Calculated properties

compound  space group  experiment  theory  result
monoclinic ordered Fr2MgSe0.5S1.5  #8  -  HSE06 hybrid DFT  density 5.103 g/cm³; mean distance to the nearest neighbour 2.948 Å; lattice constant a 15.98 Å; lattice constant b 6.641 Å; lattice constant c 7.655 Å; β of the conventional cell 116.6 °
InNbO4  P2/c  a = 4.836, b = 5.771, c = 5.144 Å (powder X-ray diffraction, on the paper's own axes)  r2SCAN meta-GGA  density 6.201 g/cm³; mean distance to the nearest neighbour 1.955 Å; lattice constant a 4.863 Å; lattice constant b 5.803 Å; lattice constant c 5.158 Å; β of the conventional cell 91.02 °
Cr12IrRh3  Fm-3  -  r2SCAN meta-GGA  density 9.652 g/cm³; mean distance to the nearest neighbour 2.361 Å; lattice constant a 9.182 Å; mean distance from Ir to its 12 nearest neighbours 2.570 Å; mean distance from Rh to its 12 nearest neighbours 2.565 Å
monoclinic ordered Sr0.5Ca1.5YO3  #8  -  r2SCAN meta-GGA  density 4.679 g/cm³; mean distance to the nearest neighbour 2.383 Å; lattice constant a 17.93 Å; lattice constant b 3.411 Å; lattice constant c 5.922 Å; β of the conventional cell 109.3 °
monoclinic AlGa3P2NAs  #6  -  r2SCAN meta-GGA  density 4.370 g/cm³; mean distance to the nearest neighbour 2.182 Å; lattice constant a 6.100 Å; lattice constant b 3.720 Å; lattice constant c 6.481 Å; β of the conventional cell 90.29 °
monoclinic AuCu3AgDy  #8  -  DFT (PBEsol)  density 11.62 g/cm³; mean distance to the nearest neighbour 2.671 Å; mean distance from Cu to its 6 nearest neighbours 2.546 Å; mean distance from Au to its 6 nearest neighbours 2.569 Å
orthorhombic ordered AlAs0.4P0.4Sb0.2  #44  -  r2SCAN meta-GGA  density 3.378 g/cm³; mean distance to the nearest neighbour 2.423 Å; lattice constant a 4.022 Å; lattice constant b 20.11 Å; lattice constant c 5.692 Å; mean distance from As to its 4 nearest neighbours 2.463 Å
trigonal TaZr3C2  #164  -  r2SCAN meta-GGA  density 8.107 g/cm³; mean distance to the nearest neighbour 2.252 Å; lattice constant a 6.532 Å; lattice constant c 5.306 Å; mean distance from Ta to its 3 nearest neighbours 2.181 Å; mean distance from Zr to its 3 nearest neighbours 2.307 Å